Calculated properties

Q: What does PBEsol give for monoclinic Y$_{2}$Ag$_{6}$Al (space group No. 12)?
A: The density of states within about 0.2 eV of the Fermi level is 0.477 states/eV per atom.

Q: What does PET-OMat-S (machine-learned potential) give for hexagonal Nb$_{4}$AlGeC$_{2}$ (space group No. 187)?
A: The volume is 14.7 Å³/atom.

Task: estimate the PBEsol result for hexagonal diamond silicon (+0.75% shear strain between [11-20] and [0001]).
Answer: energy relative to the unstrained cell 0.167 meV/atom and shear stress 0.356 GPa

Task: estimate the optB88-vdW result for Pt7In (space group Fm-3m) (remark: doubtful).
Answer: density of states within about 0.2 eV of the Fermi level 1.117 states/eV per atom

Q: What does MN12-SX give for 1T-hafnium diselenide (space group No. 164) (+3% uniaxial strain along [0001])?
A: The calculated band gap is 1.32 eV.
Experimentally, unstrained HfSe2 (P-3m1) has a band gap of 1.13 eV.

Q: What does HSE06 give for monoclinic calcium metatantalate (space group No. 12)?
A: The lattice constant a is 9.996 Å, the lattice constant b is 3.822 Å, the lattice constant c is 7.277 Å, the density is 6.629 g/cm³, the mean distance to the nearest neighbour is 1.925 Å and the β of the conventional cell is 116.2 °.

Task: estimate the PET-OMat-S (machine-learned potential) result for orthorhombic Ni$_{3}$Te$_{2}$ (space group No. 63).
Answer: formation energy -0.12 eV/atom

Q: What does MACE-MPA-0 (machine-learned potential) give for tetragonal Hf$_{2}$ZnAl (space group No. 123)?
A: The formation energy is -0.27 eV/atom.

Task: estimate the HSE06 result for cubic beryllium telluride (space group No. 216) (-1.2% uniaxial strain along [110]).
Answer: calculated smallest direct gap 4.318 eV, hole mass (harmonic mean over directions) 0.283 m_e, energy relative to the unstrained cell 1.139 meV/atom and uniaxial stress, positive in tension -1.375 GPa
Measurements on unstrained BeTe (F-43m) find a smallest direct gap of 4.2 eV.

Q: What does r2SCAN+D3(BJ) give for trigonal SnPt$_{2}$S$_{2}$Se$_{4}$ (space group No. 156)?
A: The lattice constant a is 3.700 Å, the lattice constant c is 16.56 Å, the density is 7.518 g/cm³, the mean distance to the nearest neighbour is 2.526 Å, the shortest distance from Sn to its first shell of neighbours is 2.590 Å and the longest distance from Sn to its first shell of neighbours is 2.674 Å.

Task: estimate the LDA result for monoclinic AsFBr$_{2}$ (space group No. 8) (remark: doubtful).
Answer: hole mass (harmonic mean over directions) 0.912 m_e

Task: estimate the r2SCAN result for rhombohedral Nb$_{3}$W$_{3}$Ga$_{2}$ (space group No. 155) (+1% biaxial strain in the (11-20) plane).
Answer: lattice constant c 8.809 Å, density 12.31 g/cm³, mean distance to the nearest neighbour 2.605 Å, shortest distance from W to its first shell of neighbours 2.522 Å and longest distance from W to its first shell of neighbours 3.176 Å

Q: What does r2SCAN give for monoclinic Ru$_{3}$Pt$_{2}$Ni (space group No. 12)?
A: The bulk modulus is 292 GPa.

Task: estimate the rVV10 result for monoclinic germanium tetrafluoride (space group No. 15).
Answer: volume 14.3 Å³/atom
Experimentally, GeF4 (I-43m) has a volume of 16.50 Å³/atom (diffraction).

Q: What does PBEsol give for Föppl-structure lithium peroxide (-3% biaxial strain in the (10-10) plane)?
A: The energy relative to the unstrained cell is 9.757 meV/atom and the mean in-plane stress, positive in tension is -6.202 GPa.

Task: estimate the HSE06 result for trigonal Ga$_{9}$In$_{3}$N$_{2}$ (space group No. 164).
Answer: density of states within about 0.4 eV of the Fermi level 0.336 states/eV per atom

Q: What does PBEsol give for triclinic Cu$_{4}$Hg$_{2}$SiGeS$_{4}$Se$_{4}$ (space group No. 1) (at 2 GPa) (remark: doubtful: the gap is so narrow that the bands may be crossed or inverted)?
A: The calculated band gap is 0.06 eV.

Task: estimate the r2SCAN-L result for PbSn2Cd2Te5 (space group I4mm) (remark: doubtful: it includes the strain energy of another functional's geometry).
Answer: formation energy -0.35 eV/atom

Q: What does PBEsol give for rhombohedral HgZn$_{3}$Se$_{3}$Te (space group No. 160)?
A: The elastic constant C44 is 19.73 GPa, the Poisson's ratio (Hill average) is 0.325, the longitudinal speed of sound in a polycrystal is 3.716 km/s, the transverse speed of sound in a polycrystal is 1.892 km/s and the elastic Debye temperature is 215.0 K.

Task: estimate the HSE06 result for monoclinic Cd$_{2}$Hg$_{3}$ZnS$_{6}$ (space group No. 8) (at 2 GPa).
Answer: calculated band gap 1.33 eV

Task: estimate the OFR2 result for tetragonal titanium digermanide (space group No. 139).
Answer: density of states within about 0.2 eV of the Fermi level 0.908 states/eV per atom and mean Fermi velocity 4.337 10⁵ m/s

Task: estimate the r2SCAN result for hexagonal HfPdNiAl (space group No. 187).
Answer: formation energy -0.74 eV/atom

Task: estimate the DD-r2SCANH result for MgSiCl6 (space group R-3).
Answer: calculated smallest direct gap 5.809 eV

Q: What does SevenNet-l3i5 (machine-learned potential) give for tetragonal BaPbRhGe$_{2}$ (space group No. 107)?
A: The lowest optical phonon at the zone centre (negative if imaginary) is 43.15 cm⁻¹.

Task: estimate the SCAN+rVV10 result for monoclinic TiPtO$_{4}$ (space group No. 12) (remark: doubtful).
Answer: mean electron effective mass 2.27 m_e

Task: estimate the MACE-MPA-0 (machine-learned potential) result for orthorhombic CuCo$_{2}$Sn$_{2}$ (space group No. 51).
Answer: formation energy -0.06 eV/atom

Q: What does HSE06 give for Mg6S2SeTe3 (space group P3m1)?
A: The calculated smallest direct gap is 2.377 eV.

Task: estimate the PBEsol result for tetragonal AgInGa$_{5}$ (space group No. 123) (+2.4% biaxial strain in the (110) plane).
Answer: volume 19.8 Å³/atom

Task: estimate the PBEsol result for tetragonal Cr$_{3}$Re$_{4}$ (space group No. 139).
Answer: density of states within about 0.2 eV of the Fermi level 1.099 states/eV per atom

Q: What does PET-MAD-S 1.6 (machine-learned potential) give for SrCa3Po4 (space group Pm-3m) (+1.5% biaxial strain in the (110) plane)?
A: The volume is 36.6 Å³/atom.

Q: What does r2SCAN give for Sr2YScAg4Zn4 (space group C2/m)?
A: The lattice constant a is 17.05 Å, the lattice constant b is 4.572 Å, the lattice constant c is 7.931 Å, the density is 6.078 g/cm³, the mean distance to the nearest neighbour is 2.817 Å and the β of the conventional cell is 117.7 °.

Task: estimate the r2SCAN result for rhombohedral Ni$_{2}$CuSn$_{4}$ (space group No. 166).
Answer: density of states within about 0.2 eV of the Fermi level 0.327 states/eV per atom